DFT results

Crystal, Symmetry, System, measured, Theory, Remark, V/N [Å^3/atom]
trigonal Hf2 S1 Se5 Zr1, "P3m1, #156", -, -, PET-OMat-S+D3(BJ) (machine-learned potential), -, 24
Be2SeS, P-4m2, -, -, PBEsol+D3(BJ), -, 15
orthorhombic Pt1 Re2 Ru1 Si2, "Pmn2₁, #31", +0.8% biaxial strain in the (010) plane, -, MACE-MPA-0 (machine-learned potential), -, 14
orthorhombic F7 K2 Ni1 V1, "Imma, #74", -, -, PBE+U, -, 15
trigonal Au1 In1 Se2, "P3m1, #156", -, -, PET-MAD-S 1.6 (machine-learned potential), -, 28
monoclinic Co4 O7 Sr1 Y1, "C2, #5", -, -, PBE+U, -, 13
rhombohedral O3 Sb1 Tl1, "R-3, #148", -, O3 Sb1 Tl1 (P6322): volume 17.40 Å³/atom (diffraction), LDA, doubtful: it relaxed to a cell whose proportions differ from the given one's by over 8%, 17
tetragonal O9 Ru2 Sn1 Sr3, "P4/mmm, #123", -2% biaxial strain in the (110) plane, -, PBE, -, 13
CsPbCl₂Br perovskite, "P4/mmm, #123", -, -, PET-OMAD-S+D3(BJ) (machine-learned potential), -, 36
tetragonal Al1 As3 Ga2, "I-4m2, #119", +1% uniaxial strain along [110], -, SevenNet-l3i5+D3(BJ) (machine-learned potential), -, 23
Mn3S2Se, I-4m2, spins ferromagnetic, -, PBEsol, -, 22
Sn2SiGeO8, Immm, +1% biaxial strain in the (001) plane, -, rigid-ion Morse (force field), -, 11